{"formula": "tetragonal NiTi2", "sg": "I4/mmm, #139", "case": "(001) slab, spin polarisation off", "xc": "r2SCAN", "surface energy γ [J/m2]": 2.32}
{"formula": "orthorhombic BeCsAsO4", "sg": "Pna21, #33", "xc": "r2SCAN", "volume per atom [Å3/atom]": 15.4, "measured": "volume 15.20 Å³/atom (293 K, diffraction)"}
{"formula": "tetragonal MgThC", "sg": "P4/nmm, #129", "xc": "r2SCAN", "crystallographic density D_x [g/cm^3]": 7.29, "energy above the lowest-energy combination of other phases [meV per atom]": -26, "E_coh [eV atom⁻¹]": 5.39, "electronic density of states at the Fermi level N(E_F) [per eV per atom]": 0.25}
{"formula": "orthorhombic LaAsTe3", "sg": "Pna21, #33", "xc": "r2SCAN", "incompressibility [GPa]": 35}
{"formula": "monoclinic Li2SO4·H2O", "sg": "P21, #4", "xc": "r2SCAN", "shear modulus of elasticity [GPa]": 20, "Young's modulus [GPa]": 49}
{"formula": "tetragonal RuBaO4", "sg": "I41/a, #88", "xc": "r2SCAN", "magnetization M [μB/atom]": 0.00}
{"formula": "tetragonal strontium disulfide (SrS2)", "sg": "I4/mcm, #140", "xc": "r2SCAN", "enthalpy of formation [eV atom⁻¹]": -1.62}
{"formula": "hexagonal IrV2C", "sg": "P63/mmc, #194", "xc": "r2SCAN", "enthalpy of formation [eV atom⁻¹]": -0.62}
{"formula": "tetragonal MoTi2Ge2", "sg": "P4/mbm, #127", "xc": "r2SCAN", "volume per atom [Å3/atom]": 15.6}
{"formula": "rhombohedral Ag2ZnC2O6", "sg": "R-3, #148", "xc": "r2SCAN+rVV10", "volume per atom [Å3/atom]": 10.9}
{"formula": "rhombohedral Ga4CdSb4Se", "sg": "R3m, #160", "case": "(11-20) slab", "xc": "r2SCAN+rVV10", "E_vac − E_VBM [eV]": 4.92}
{"formula": "tetragonal Mn2RaSb2", "sg": "I4/mmm, #139", "xc": "r2SCAN", "magnetization M [μB/atom]": 0.00}
{"formula": "Sr2ScTaO6", "sg": "P21/c", "xc": "HSE06", "theoretical E_g (direct) [eV]": 5.16, "theoretical E_g^SOC [eV]": 5.06}
{"formula": "triclinic Al3Ba3N5", "sg": "P-1, #2", "xc": "r2SCAN", "magnetization M [μB/atom]": 0.00}
{"formula": "monoclinic NiRbAs", "sg": "C2/m, #12", "xc": "r2SCAN", "incompressibility [GPa]": 24}
{"formula": "CdGa2SiAs4", "sg": "I-42m", "xc": "r2SCAN", "volume per atom [Å3/atom]": 23.4}